Computed values

formula & symmetry & system & measured & theory & result \\
\hline
chromium vanadate & P-42$_1$m, tetragonal & (100) in-plane biaxial strain of +1.2% & unstrained CrVO4 (Cmcm): ordered moment 2.1 μB (powder, for Cr, 4.2 K, low-resolution neutron diffraction) & PBE & D(E) averaged from about 0.4 eV below to about 0.4 eV above E$_F$ 0.380 states/eV per atom; spin polarization around the Fermi energy 84.45 %; maximum site-projected spin moment 2.336 Bohr magnetons; elastic strain energy 2.401 meV atom⁻¹; average of the two in-plane principal stresses (tension taken as positive) 3.297 GPa \\
Ti$_2$TaCo$_3$ & Cm, monoclinic & uniaxially strained by -1.6% along [001] & - & PBEsol & D(E) averaged from about 0.4 eV below to about 0.4 eV above E$_F$ 0.991 states/eV per atom; elastic strain energy 1.076 meV atom⁻¹; σ$_{uniaxial}$ (tensile > 0) -1.575 GPa \\